Compound & Symmetry & Case & Theory & Remark & Result & lab value \\
\hline
Ca2AgAuAs2 & P-6m2 & - & MACE-MPA-0 (machine-learned potential) & - & bulk modulus 56 GPa & - \\
orthorhombic Zn3IrTi4 & Pmmm, no. 47 & - & GGA-PBEsol & - & lowest optical phonon at the zone centre (negative if imaginary) 80.15 cm⁻¹ & - \\
trigonal MoW2S5Te & P3m1, no. 156 & - & vdW-DF2 & - & hole mass (harmonic mean over directions) 1.077 m_e & - \\
orthorhombic Al6CuRh5 & Cmmm, no. 65 & - & SevenNet-l3i5 (machine-learned potential) & - & bulk modulus 188 GPa & - \\
GdPd2Si2 & I4/mmm & -4.5% uniaxial strain along [001] & PBEsol+U & - & density of states within about 0.2 eV of the Fermi level 0.426 states/eV per atom; spin polarisation near the Fermi level -5.43 %; largest spin moment on one atom 6.906 μB & - \\
tetragonal SnMg2SiN4 & I-4, no. 82 & +2% uniaxial strain along [001], other dimensions held & HSE06@PBE & - & calculated smallest direct gap 3.532 eV & - \\
tetragonal CuCoTa2 & I4/mmm, no. 139 & - & r2SCAN meta-GGA & - & density 13.97 g/cm³; mean distance to the nearest neighbour 2.575 Å; lattice constant a 3.844 Å; lattice constant c 15.59 Å; mean distance from the Ta site to its first shell of neighbours 2.774 Å & - \\
tetragonal Ga2Ir2Cd & P4/mbm, no. 127 & - & PET-MAD-S 1.6 (machine-learned potential) & - & energy of formation -0.33 eV/atom & - \\
orthorhombic GaZnPdIr2FeTi2 & I2_12_12_1, no. 24 & +1.2% uniaxial strain along [100] & GGA-PBEsol & - & net moment 0.03 μB/atom & - \\
rhombohedral InAlLa2O6 & R-3, no. 148 & - & MS2 & - & mean electron mass 0.72 m_e & - \\
orthorhombic C6H3I3 & P2_12_12_1, no. 19 & at 4.5 GPa & HSE06+D3 & - & lattice constant a 3.949 Å; lattice constant b 13.35 Å; lattice constant c 13.68 Å; density 4.197 g/cm³; mean distance to the nearest neighbour 1.402 Å; shortest distance from C to its first shell of neighbours 1.080 Å & C6H3I3 (P212121): a = 4.329, b = 14.224, c = 14.515 Å (161 K, diffraction, on the paper's own axes) \\
tetragonal C24H20Si & P-42_1c, no. 114 & +1% biaxial strain in the (110) plane & HSE06+D3 & - & strain normal to the (110) plane -1.835 % & - \\
tetragonal Co3V & I4/mmm, no. 139 & - & DFT-LDA & - & calculated band gap 0.00 eV & - \\
FeZn13 & C2/m & -1.2% biaxial strain in the (001) plane & r2SCAN meta-GGA & doubtful & energy relative to the unstrained cell 2.434 meV/atom & - \\
rock-salt CoN & - & - & HSE12s & - & largest spin moment on one atom 0.000 μB & - \\
tetragonal GaCr2Ta & P4/mmm, no. 123 & - & SCAN & - & net moment 0.95 μB/atom & - \\